Simulation summary

With MACE-MPA-0 (machine-learned potential), we obtain for Ge2Si2C (Cm, monoclinic) a volume per atom of 16.7 A^3/atom. With MGGAC, we obtain for Ta3Al2 (P4/mbm, tetragonal) a DOS within ~0.2 eV of E_F of 0.268 states/eV per atom. Calculations on Ba3Sr3AgZn2 (P31m) with r²SCAN yield an a of 8.940 Å and a unit cell dimension c of 5.271 Å. With HSE, we obtain for the (11-20) surface of Ti3VAl2N2 (P3m1) (5.9 Å film) a DOS within ~0.2 eV of E_F of 0.374 states/eV per atom. With r²SCAN, we obtain for Al substituting for Si (Al_Si) (next to 1 Fe, 7 Hf and 1 Si) in Hf2FeSi2 (C2/m, monoclinic) (site fraction 1/12) a DOS within ~0.4 eV of E_F of 0.491 states/eV per atom. Experimentally, LaCo4Ga (alloy, P6/mmm) has an ordered moment of 0.6 μB (for Co, 293 K, neutron powder diffraction). Calculations on LaCo4Ga (P-6m2, hexagonal) with HSE (remark: doubtful: the cells may be in different spin or electronic states, so their differences needn't come from the stated change) yield a DOS within ~0.4 eV of E_F of 0.291 states/eV per atom, a spin polarization around the Fermi energy of -10.14 % and a largest local spin magnetic moment μ_spin of 2.109 μ_B. Calculations on a neutral Al vacancy (4-fold site) in Ga5Al2N5P2 (P1) (28-atom cell) with r²SCAN (remark: doubtful: the moment doesn't fit the electron count, so bands are partly filled on this k-mesh) yield a cell spin magnetic moment of 0.502 μ_B and a largest local spin magnetic moment μ_spin of 0.162 μ_B. Calculations on Cd5Zn2Se7 (R3m, rhombohedral) with MACE-MPA-0 (machine-learned potential) yield a bulk modulus of 43 GPa. With rVV10, we obtain for a two-dimensional structure of BiTe2Br4 (P-1, triclinic) (2 monolayers) an IP of 6.41 eV. Calculations on V2Pd8As (P-1) with rev-vdW-DF2 yield a DOS within ~0.4 eV of E_F of 0.758 states/eV per atom. Calculations on In substituting for Ti in L12 TiIr3 (Pm-3m) (1 in 8) with mBEEF yield a ΔE_sub of 3.75 eV. Experiment gives BAs (F-43m) a band gap of 1.83 eV (zincblende, single crystal, UV-Vis transmission). Calculations on c-BAs with GGA-PBEsol yield a calculated width of the largest electronic gap close to E_F of 1.079 eV and a calculated occupied-unoccupied gap of 1.079 eV. With GGA-PBEsol, we obtain for a (001)-oriented surface of Ag8Zn2Ga (C2/m, monoclinic) (t_film = 12.2 Å) a DOS within ~0.2 eV of E_F of 0.358 states/eV per atom. Calculations on Ge substituting for In (Ge_In) in Mg2NbRh4In (P4/mmm, tetragonal) (site fraction 1/4) with r2SCAN+SOC yield a DOS within ~0.4 eV of E_F of 0.360 states/eV per atom. Experiment gives In0.5Ga0.5N (alloy, wurtzite, P63mc) a band gap of 1.75 eV (film, 295 K, optical absorption). With PBE0-1/3, we obtain for As substituting for N (As_N) (next to 4 In) in InGaN2 (P-4m2, tetragonal) (site fraction 1/16) a calculated width of the largest electronic gap close to E_F of 1.888 eV and a calculated occupied-unoccupied gap of 1.888 eV. Calculations on U2N3 (P-3m1) with HISS yield a calculated band gap of 0.00 eV.